Calculations on Cl substituting for N in ordered Ti2Sn0.5Si0.5N in P-6m2 (1 out of 8) with r2SCAN-L (remark: doubtful: it includes the strain energy of another functional's geometry) yield a substitution energy E_sub of 4.05 eV.

With PET-MAD-S 1.6 (machine-learned potential), we obtain for CsSnFBr2 in P21/m a bulk modulus B of 16 GPa.

Calculations on the (100) surface of Al5P4Sb in I-4 (8.8 Å film) with BLYP+D3 yield a computed direct gap Eg,dir of 0.814 eV.

With r2SCAN, we obtain for Y4AlSe2 in P21/m a density of states within about 0.4 eV of the Fermi energy of 0.644 states/eV per atom.

With MS-B86bl, we obtain for La3Ni2IrZn3 in P-6 a density of states within about 0.4 eV of the Fermi energy of 0.630 states/eV per atom and an alloy formation enthalpy from the P-62m parent compounds LaIrZn and LaNiZn of -8.530 meV/atom.

Calculations on a (1 1 0) slab of Fr2ScAgCl6 in Fm-3m (7.3 Å thin film) with HSE06 yield a computed band gap of 4.76 eV.

Measurements on HfN (Fm-3m) find a volume of 11.53 Å³/atom (diffraction). With PBEsol, we obtain for delta-HfN a V/N of 11.4 Å3/atom.

Calculations on neutral antisite Au on the In sublattice in ordered TiPdAuIn0.5Al0.5 in P-4m2 (32-atom simulation cell, with respect to the elemental phases) with PBEsol yield an E_form of 0.22 eV.

Calculations on a (0 1 0) slab of ordered GaP0.6Sb0.4 in Imm2 (10.1 Å thin film) with r2SCAN+D3(BJ) yield a γ_surf of 0.72 J m⁻².

Calculations on a (11-20) slab of SrYAu2Zn2 in P-3m1 (6.8 Å thin film) with PBEsol yield a γ_surf of 1.13 J m⁻².

With PBEsol, we obtain for Ti3MnCo4 in Im-3m a density of states within about 0.4 eV of the Fermi energy of 0.974 states/eV per atom, an electron spin polarization in an energy window around EF of -2.41 %, a maximum local spin moment of 2.958 μB and an alloy formation enthalpy from the Pm-3m parent compounds TiCo and MnCo of -39.17 meV/atom.

With vdW-DF3-opt1, we obtain for a (110) film of MgAuIn (about 9 Å thick, with Ag for the outermost Au) a density of states within about 0.2 eV of the Fermi energy of 0.434 states/eV per atom.